[PBEsol] moissanite-6H (silicon carbide), substitutional Al impurity at the Si site (site 1 of 3), substituted fraction x = 1/24: unit-cell parameter a = 3.084 Å, unit-cell parameter c = 15.18 Å, mean distance between the dopant and its 4 nearest neighbours = 1.977 Å, volumetric strain based on volume per atom = 0.670 %
[PBE] spinel MgRh2O4: maximum zone-centre phonon frequency ω_max of the modelled cell = 590.9 cm^-1
[HSEsol] EuO (Fm-3m): calculated band gap = 0.00 eV; vs observed: optical gap 1.12 eV (rock salt, 4f-5d absorption edge)
[r2SCAN] HfTi3Si8 (C222), substitutional Zr impurity at the Ti site (site 2 of 2), substituted fraction x = 1/6: D(E) averaged from about 0.4 eV below to about 0.4 eV above EF = 0.305 states/eV per atom
[r2SCAN] La3TeS2 (I4/mmm) (remark: doubtful: the cell and its end members may not have kept one structure): LaTe–LaS mixing energy (Fm-3m endmembers as reference) = 98.70 meV per atom
[LDA] InGaSe2 (R3m): stiffness matrix element C33 = 33.33 GPa, stiffness matrix element C44 = 10.64 GPa
[PBE] Pt2Mo-type MoNi2 (Immm), (110)-oriented surface, 6.3-Å-thick slab: D(E) averaged from about 0.2 eV below to about 0.2 eV above EF = 0.868 states/eV per atom
[LDA] InTe (indium monotelluride), (110) slab, ~13 Å thick, outermost In replaced by Pb: WF = 4.30 eV
[SevenNet-0 (machine-learned potential)] YNbO4 (P21): volume = 12.5 Å³/atom; vs observed: YNbO4 (C2/c): volume 12.36 Å³/atom (diffraction)
[r2SCAN] CaF2-type nickel disilicide, (111)-oriented surface, 12.4-Å-thick slab: E_surf = 1.12 J/m2
[revPBE] Cd2Zn3S5 (Cm), substitutional Tl impurity at the Cd site (site 1 of 2), substituted fraction x = 1/6 (remark: doubtful: the moment doesn't fit the electron count, so bands are partly filled on this k-mesh): net spin magnetisation per cell = 0.778 μ_B, largest atomic spin magnetic moment = 0.170 μ_B
[revPBE+D3(BJ)] AgSe (F-43m), (110)-oriented surface, 10.5-Å-thick slab (remark: doubtful: it includes the strain energy of another functional's geometry): E_surf = 0.58 J/m2